DFT-r2SCAN predicts that Zr6Ti12O (R-3m, no. 166) has an a of 9.167 Å and a unit cell dimension c of 14.49 Å.

DFT-HSE06 gives the point defect Mn_Si in thortveitite-type yttrium disilicate (1 in every 6 substituted) an a of 6.910 Å, a unit cell dimension b of 8.992 Å, a unit cell dimension c of 4.791 Å, a mean distance between the dopant and its 4 nearest neighbours of 1.749 Å and a relative change in mean atomic volume of 1.511 %.

r²SCAN+rVV10 gives NbWTe4 (P-3m1) an a of 3.610 Å and a unit cell dimension c of 28.19 Å.

DFT-r2SCAN gives Mn substituting for Hg in zinc-blende HgSe (F-43m) (1 in 16) an a of 6.162 Å, a mean distance between the dopant and its 4 nearest neighbours of 2.543 Å and a relative change in mean atomic volume of -1.018 %.

DFT-r2SCAN predicts that D019 Fe3Ge has an a of 5.175 Å and a unit cell dimension c of 4.230 Å. In the lab, it shows a = 5.169, c = 4.222 Å (diffraction).

DFT-HSE06 predicts that FrPbBi (Imm2) has an a of 7.277 Å, a unit cell dimension b of 7.482 Å, a unit cell dimension c of 10.43 Å, a D_calc of 7.477 g/cc, a mean NN distance of 3.466 Å and a minimum interatomic distance of 3.020 Å.

DFT-r2SCAN gives Pb substituting for Al in hcp Al (P63/mmc) (1 in 48) an a of 2.835 Å, a unit cell dimension c of 4.711 Å, a mean distance between the dopant and its 12 nearest neighbours of 2.967 Å and a relative change in mean atomic volume of 2.387 %.

DFT-r2SCAN predicts that Y2Mg3Ge2 (P-1) has an a of 4.253 Å, a unit cell dimension b of 5.717 Å, a unit cell dimension c of 7.084 Å, a D_calc of 4.151 g/cc, a mean NN distance of 2.777 Å and a mean nearest-neighbor distance d_NN(Ge) of 2.562 Å.

r²SCAN+D3(BJ) gives the point defect Ga_Sn (next to 6 S) in ZrSnS2Te2 (P3m1, no. 156) (1 in every 8 substituted) an a of 3.821 Å, a unit cell dimension c of 25.43 Å, a mean distance between the dopant and its 6 nearest neighbours of 2.554 Å and a relative change in mean atomic volume of -1.533 %.

DFT-PBEsol predicts that Cd substituting for Ga in Fe6IrGa (R-3m) (1 in 4) has an a of 4.089 Å, a unit cell dimension c of 19.96 Å, a mean distance between the dopant and its 8 nearest neighbours of 2.562 Å and a relative change in mean atomic volume of 1.657 %.

DFT-HSE06 predicts that the point defect Y_La in potassium lanthanum sulfide (R-3m, no. 166) (1 in every 7 substituted) has an a of 4.248 Å, a unit cell dimension c of 22.04 Å, a mean distance between the dopant and its 6 nearest neighbours of 2.793 Å and a relative change in mean atomic volume of -1.589 %.

DFT-r2SCAN predicts that In3Al2P3Sb2 (Cm) has an a of 7.342 Å, a unit cell dimension b of 4.239 Å and a unit cell dimension c of 17.57 Å.

DFT-r2SCAN predicts that MoMnIrSi (F-43m) (remark: doubtful) has an a of 5.993 Å, a D_calc of 11.45 g/cc, a mean NN distance of 2.595 Å and a minimum interatomic distance of 2.595 Å.

DFT-r2SCAN predicts that the point defect Sn_Sb (site 1 of 2) in weberite calcium pyroantimonate (1 in every 8 substituted) has an a of 7.333 Å, a unit cell dimension b of 10.27 Å, a unit cell dimension c of 7.465 Å, a mean distance between the dopant and its 6 nearest neighbours of 2.060 Å and a relative change in mean atomic volume of 0.503 %.

DFT-r2SCAN predicts that Pt4Cu3Al3 (P1, no. 1) has an a of 4.114 Å, a unit cell dimension b of 5.157 Å and a unit cell dimension c of 7.287 Å.

DFT-r2SCAN gives MgCu2O4 (Imma, no. 74) (remark: doubtful) an a of 5.773 Å, a unit cell dimension b of 5.823 Å and a unit cell dimension c of 8.333 Å.

DFT-r2SCAN predicts that Sn substituting for Ga (site 2 of 4) in Ga4Al2AsSb5 (P1) (1 in 12) has an a of 4.358 Å, a unit cell dimension b of 8.591 Å, a unit cell dimension c of 9.621 Å, a mean distance between the dopant and its 4 nearest neighbours of 2.801 Å and a relative change in mean atomic volume of 1.737 %.

DFT-r2SCAN gives the point defect Al_Cu in dicalcium cuprate (Immm, no. 71) (1 in every 5 substituted) an a of 3.238 Å, a unit cell dimension b of 3.786 Å, a unit cell dimension c of 12.18 Å, a mean distance between the dopant and its 4 nearest neighbours of 1.813 Å and a relative change in mean atomic volume of 0.420 %.

DFT-r2SCAN gives BaRh3Ge2 (P6/mmm, no. 191) an a of 5.867 Å, a unit cell dimension c of 3.681 Å, a D_calc of 8.948 g/cc, a mean NN distance of 2.649 Å and an avg. distance from Ba to its 20 NNs of 3.462 Å.

DFT-r2SCAN gives the point defect Si_B in magnesium boron nitride (P4/mmm, no. 123) (1 in every 8 substituted) an a of 3.088 Å, a unit cell dimension c of 7.860 Å, a mean distance between the dopant and its 2 nearest neighbours of 1.650 Å and a relative change in mean atomic volume of 0.427 %.

r²SCAN+rVV10 gives the point defect Sb_Sn (site 1 of 3) in Sn3PtS4Se4 (P3m1, no. 156) (1 in every 9 substituted) an a of 3.713 Å, a unit cell dimension c of 23.57 Å, a mean distance between the dopant and its 6 nearest neighbours of 2.725 Å and a relative change in mean atomic volume of 0.512 %.

DFT-r2SCAN predicts that Sn substituting for Ge in CaLaPd4Ge2 (P-6m2) (1 in 8) has an a of 4.399 Å, a unit cell dimension c of 9.707 Å, a mean distance between the dopant and its 6 nearest neighbours of 2.681 Å and a relative change in mean atomic volume of 1.077 %.

DFT-r2SCAN gives the point defect Au_Zn (6-fold site) in Cu2ZnO4 (R3m, no. 160) (1 in every 4 substituted) an a of 5.870 Å, a unit cell dimension c of 14.60 Å, a mean distance between the dopant and its 6 nearest neighbours of 2.022 Å and a relative change in mean atomic volume of 2.494 %.

DFT-HSE06 predicts that the point defect Rh_Lu in lutetium pyrosilicate (C2/m, no. 12) (1 in every 6 substituted) has an a of 6.692 Å, a unit cell dimension b of 8.742 Å, a unit cell dimension c of 4.701 Å, a mean distance between the dopant and its 6 nearest neighbours of 2.067 Å and a relative change in mean atomic volume of -3.002 %.

r²SCAN+rVV10 predicts that Ge2MgSb7Te14 (P3m1, no. 156) (pair in the middle configuration) has an a of 8.475 Å, a unit cell dimension c of 23.89 Å and a shortest Mg···Mg pair distance d_min of 6.429 Å.

DFT-r2SCAN predicts that the point defect Ga_Cu (site 1 of 2) in pseudolyonsite (copper(II) orthovanadate) (1 in every 6 substituted) (remark: not the ground state) has an a of 6.367 Å, a unit cell dimension b of 8.025 Å, a unit cell dimension c of 6.043 Å, a mean distance between the dopant and its 4 nearest neighbours of 1.942 Å and a relative change in mean atomic volume of -3.850 %.

DFT-r2SCAN gives Ir substituting for Ti (6-fold site) in TiO (P-62m) (1 in 18) an a of 5.006 Å, a unit cell dimension c of 2.886 Å and a relative change in mean atomic volume of 1.787 %.

DFT-r2SCAN gives Y2Sn3Sb (I41/amd, no. 141) an a of 4.352 Å and a unit cell dimension c of 33.80 Å.

DFT-r2SCAN gives the point defect Ge_Si (4-fold site) in Sr2MgPd4Si3 (P-4m2, no. 115) (1 in every 12 substituted) an a of 4.334 Å, a unit cell dimension c of 10.24 Å, a mean distance between the dopant and its 4 nearest neighbours of 2.674 Å and a relative change in mean atomic volume of 0.400 %.

DFT-r2SCAN gives Ti5Nb2C6N (P1) an a of 3.085 Å, a unit cell dimension b of 6.892 Å and a unit cell dimension c of 7.562 Å.

DFT-PBEsol gives Fe3Co2Ni3 (P4mm) an a of 2.438 Å and a unit cell dimension c of 14.37 Å.

DFT-r2SCAN gives the point defect Mg_Ag in Y2Pd5Ag (I4/mmm, no. 139) (1 in every 4 substituted) an a of 5.943 Å, a unit cell dimension c of 7.932 Å, a mean distance between the dopant and its 12 nearest neighbours of 2.916 Å and a relative change in mean atomic volume of 0.420 %.